With HSE06 hybrid DFT, we obtain for Rh4PtAl5(110) surface in P4/mmm (d_slab = 6.2 Å) a theoretical band gap of 0.00 eV. With r2SCAN meta-GGA, we obtain for the (11-20) surface of MgSc2MnO6 in R-3 (5.3 Å film) a surface energy of 1.38 J/m². With r²SCAN+rVV10, we obtain for W_Pd in TaPd2 in Immm (on 1 of 18 sublattice sites) a density of states within about 0.4 eV of the Fermi level of 0.630 states/eV per atom. Calculations on Rh_Te (3-fold site) in GeAs2Te4 in R-3m (on 1 of 16 sublattice sites) with r²SCAN+rVV10 yield a mean distance from the doped site to its 3 nearest neighbours of 2.486 Å and a change in volume per atom of -4.733 %. Calculations on titanium orthosilicate in F-43m with HSE06 hybrid DFT yield a theoretical widest gap near the Fermi level of 5.947 eV and a theoretical gap between filled and empty levels of 5.947 eV. Calculations on MoCu5 in R32 with HISS yield a theoretical band gap of 0.00 eV. With r²SCAN+rVV10, we obtain for K2AuCoO4(010) surface in Amm2 (d_slab = 4.4 Å) a net magnetic moment of 0.25 μB per atom. With DFT (PBEsol), we obtain for SrAu2SnSe4 in I222 a volume of 27.0 Å³ per atom. With optB88-vdW, we obtain for Au_Sn in A15 Ta3Sn (on 1 of 8 sublattice sites) a density of states within about 0.4 eV of the Fermi level of 1.011 states/eV per atom. Calculations on YIrGe in Pnma with DFT (PBEsol) yield a density of states within about 0.4 eV of the Fermi level of 0.429 states/eV per atom. With HISS, we obtain for Mg2CdZnSe4(100) surface in I-42m (d_slab = 11.8 Å) a theoretical smallest direct gap of 1.894 eV. With HISS+SOC, we obtain for a 2D sheet of Ag2TeI6 in P-31m (layer count 4) an electron affinity of 4.61 eV. Calculations on NbW4Mo(100) surface in C2/m (d_slab = 3.9 Å) with r²SCAN+SOC yield a density of states within about 0.2 eV of the Fermi level of 0.894 states/eV per atom. With DFT (PBEsol), we obtain for Ta2NbCo9(0001) surface in R-3m (d_slab = 18.5 Å) a work function of 4.98 eV. Calculations on Na_Si (site 2 of 3) in open-framework silicon (Si24) (on 1 of 36 sublattice sites) with HSE06 hybrid DFT yield a theoretical widest gap near the Fermi level of 0.426 eV, a theoretical gap between filled and empty levels of 0.426 eV, a net spin moment of the cell of 1 μB and a largest spin moment on one atom of 0.244 μB. As measured, undoped Si (open-framework Si24, Cmcm) has a band gap of 1.3 eV (quasidirect). With r2SCAN meta-GGA, we obtain for neutral Fe_C in YScFe2CGe2 in Cm (supercell size: 28 atoms) a density of states within about 0.4 eV of the Fermi level of 0.548 states/eV per atom. With DFT-LDA, we obtain for CrRu2(001) surface in C2/m (d_slab = 18.1 Å) a work function of 4.96 eV. Calculations on Sb substituting for Nb in Nb3S4 in P63/m (1 in 12) with DFT (PBEsol) yield a substitution energy of 4.21 eV. With HSE12s, we obtain for Ta4NbC4 in I4/m a density of states within about 0.4 eV of the Fermi level of 0.284 states/eV per atom. Calculations on MgHg2ZnSe4 in I-42m with SCAN+rVV10 yield a mean electron effective mass of 0.07 electron masses. Calculations on CuRh2O4 in I41/amd with r2SCAN meta-GGA yield a density of states within about 0.4 eV of the Fermi level of 0.683 states/eV per atom, a spin polarisation near the Fermi level of -46.06 % and a largest spin moment on one atom of 0.370 μB. Experiment gives it an ordered moment of 0.56 μB (for Cu, reduced by quantum fluctuations, at 4 K, by neutron diffraction, on a powder). Calculations on the (101) surface of Sc2BiO2 in I4/mmm (3.5 Å film) with HSE06 hybrid DFT yield a theoretical band gap of 0.00 eV. Calculations on carbon nitride imide (HC2N3) with HSE06 hybrid DFT yield a lattice constant a of 7.604 Å, a lattice constant b of 4.471 Å, a lattice constant c of 4.018 Å, a density of 3.260 g/cm³, a mean distance to the nearest neighbour of 1.304 Å and a shortest distance between two atoms of 1.020 Å. When it is measured, a = 7.536, b = 4.435, c = 4.03 Å (electron diffraction, on the paper's own axes). Calculations on Y_La in LaAuBi2 in P4/nmm (on 1 of 8 sublattice sites) with SOGGA yield a density of states within about 0.4 eV of the Fermi level of 0.422 states/eV per atom.